Simulation summary

Task: estimate the PBE+SOC result for rocksalt InN (Fm-3m) (remark: doubtful).
Answer: DOS near EF (about ±0.2 eV) 0.016 states/eV per atom

Q: What does DFT-PBEsol give for Ag3Cu3In2 (Pmm2) (+2% [100] uniaxial strain, lateral dimensions fixed)?
A: The DOS near EF (about ±0.2 eV) is 0.305 states/eV per atom, the total energy per atom referenced to zero strain is 2.178 meV atom⁻¹ and the uniaxial stress (tension positive) is 2.308 GPa.

Q: What does DFT-PBEsol give for HfVO4 (R-3m)?
A: The DOS near EF (about ±0.2 eV) is 0.488 states/eV per atom, the spin polarization ratio near the Fermi energy is 100 % and the largest single-site spin moment (m_max) is 0.903 μ_B.

Q: What does revTPSS give for Hf2Ta3C5 (R-3m) (+1% [1-100] uniaxial strain, lateral dimensions fixed)?
A: The DOS near EF (about ±0.2 eV) is 0.252 states/eV per atom.

Task: estimate the SCAN result for CoMg2 (P-3m1).
Answer: DOS near EF (about ±0.2 eV) 0.386 states/eV per atom, spin polarization ratio near the Fermi energy -30.21 % and largest single-site spin moment (m_max) 1.678 μ_B

Task: estimate the SCAN result for MnB2 (P6/mmm) (remark: not the ground state).
Answer: DOS near EF (about ±0.2 eV) 0.377 states/eV per atom, mean Fermi velocity ⟨vF⟩ 4.255 10⁵ m/s, spin polarization ratio near the Fermi energy 5.73 % and largest single-site spin moment (m_max) 2.172 μ_B
In the lab, MnB2 (P6/mmm) shows an ordered moment of 2.6 μB (powder, for Mn, neutron diffraction).

Task: estimate the DFT-PBE result for NiFe (R-3m).
Answer: DOS near EF (about ±0.2 eV) 0.909 states/eV per atom, mean Fermi velocity ⟨vF⟩ 3.448 10⁵ m/s, spin polarization ratio near the Fermi energy -61.66 % and largest single-site spin moment (m_max) 2.550 μ_B
When Fe0.5Ni0.5 (alloy, Fm-3m) is measured, the ordered moment is 2.54 μB (single crystal, for Fe, 300 K, disordered, neutron scattering).

Task: estimate the GFN1-xTB (tight binding) result for SnGe6Si (Cm) (biaxial ε∥ = +3%, (001) plane).
Answer: DOS near EF (about ±0.2 eV) 0.085 states/eV per atom, total energy per atom referenced to zero strain 13.86 meV atom⁻¹ and average in-plane normal stress (+ tensile, − compressive) 2.850 GPa

Task: estimate the PW91 result for Ti2PtNiSi4 (Pm) (biaxial ε∥ = -0.5%, (010) plane).
Answer: DOS near EF (about ±0.2 eV) 0.602 states/eV per atom

Task: estimate the PBE+D3(BJ) result for TaWS2Se2 (P-6m2) (under uniaxial strain of +0.8% in the [11-20] direction).
Answer: DOS near EF (about ±0.2 eV) 0.440 states/eV per atom

Q: What does DFT-r2SCAN give for FePd (R-3m)?
A: The DOS near EF (about ±0.2 eV) is 0.844 states/eV per atom, the mean Fermi velocity ⟨vF⟩ is 3.989 10⁵ m/s, the spin polarization ratio near the Fermi energy is -67.91 % and the largest single-site spin moment (m_max) is 3.159 μ_B.
When FePd (CuAu type, P4/mmm) is measured, the ordered moment is 2.9 μB (for Fe, ordered state).

Q: What does AM05 give for KNi2Se2 (I4/mmm) (biaxial ε∥ = -1%, (001) plane)?
A: The DOS near EF (about ±0.2 eV) is 1.126 states/eV per atom, the total energy per atom referenced to zero strain is 0.813 meV atom⁻¹ and the average in-plane normal stress (+ tensile, − compressive) is -0.667 GPa.

Q: What does DFT-PBE give for MoP (I4_1md)?
A: The DOS near EF (about ±0.2 eV) is 0.591 states/eV per atom and the mean Fermi velocity ⟨vF⟩ is 4.070 10⁵ m/s.

Q: What does DFT-PBE give for Cu?
A: The DOS near EF (about ±0.2 eV) is 0.293 states/eV per atom, the mean Fermi velocity ⟨vF⟩ is 11.26 10⁵ m/s, the Hill-averaged shear modulus GH is 53.35 GPa, the Young's modulus E in the Hill approximation is 142.6 GPa, the elastic stiffness coefficient c11 is 179.9 GPa and the elastic stiffness coefficient c12 is 128.6 GPa.
In the lab, Cu (Fm-3m) shows a shear modulus of 48.3 GPa (293 K, 99.9% purity), a Young's modulus of 120 GPa (hard drawn), a C11 of 170 GPa (fcc, single crystal, 298 K) and a C12 of 121 GPa (fcc, single crystal).

Q: What does PW91 give for NiCuAl2 (Imm2) (under uniaxial strain of +1% in the [001] direction)?
A: The DOS near EF (about ±0.2 eV) is 0.373 states/eV per atom and the mean Fermi velocity ⟨vF⟩ is 6.826 10⁵ m/s.

Task: estimate the PBE+D3(BJ) result for NbSSe (R3m) (on the lattice of MoSSe).
Answer: DOS near EF (about ±0.2 eV) 0.851 states/eV per atom, mean Fermi velocity ⟨vF⟩ 2.397 10⁵ m/s, Hill-averaged shear modulus GH 33.05 GPa, Young's modulus E in the Hill approximation 85.25 GPa, elastic stiffness coefficient c11 204.6 GPa and elastic stiffness coefficient c12 72.23 GPa

Task: estimate the LAK result for MoO2 (P42/mnm) (on the lattice of PbO2).
Answer: DOS near EF (about ±0.2 eV) 0.223 states/eV per atom, spin polarization ratio near the Fermi energy 100 % and largest single-site spin moment (m_max) 2.053 μ_B

Q: What does GFN1-xTB (tight binding) give for PbGe9 (Imm2)?
A: The DOS near EF (about ±0.2 eV) is 0.046 states/eV per atom, the Hill-averaged shear modulus GH is 28.67 GPa and the Young's modulus E in the Hill approximation is 74.94 GPa.

Q: What does DFT-PBEsol give for NbW2MoC4 (Cmm2)?
A: The DOS near EF (about ±0.2 eV) is 0.362 states/eV per atom.

Q: What does rSCAN give for PdCoGe2 (Pmn2_1)?
A: The DOS near EF (about ±0.2 eV) is 0.345 states/eV per atom.

Task: estimate the DFT (LDA) result for IrPtSi2 (Pmn2_1).
Answer: DOS near EF (about ±0.2 eV) 0.134 states/eV per atom

Q: What does DFT-PBEsol give for SmLaSb2Te2 (P4mm) (+1.5% biaxial (100) strain at constant perpendicular cell length)?
A: The DOS near EF (about ±0.2 eV) is 1.515 states/eV per atom, the spin polarization ratio near the Fermi energy is 83.26 %, the largest single-site spin moment (m_max) is 5.330 μ_B, the total energy per atom referenced to zero strain is 4.863 meV atom⁻¹ and the average in-plane normal stress (+ tensile, − compressive) is 1.741 GPa.

Task: estimate the BLYP result for In4N2PSb (Cm) (biaxial ε∥ = +1%, (001) plane).
Answer: DOS near EF (about ±0.2 eV) 0.211 states/eV per atom

Task: estimate the PBE+D3(BJ) result for NaGaSeTe (R3m) (on the lattice of InGaSeTe).
Answer: DOS near EF (about ±0.2 eV) 0.970 states/eV per atom and mean Fermi velocity ⟨vF⟩ 2.753 10⁵ m/s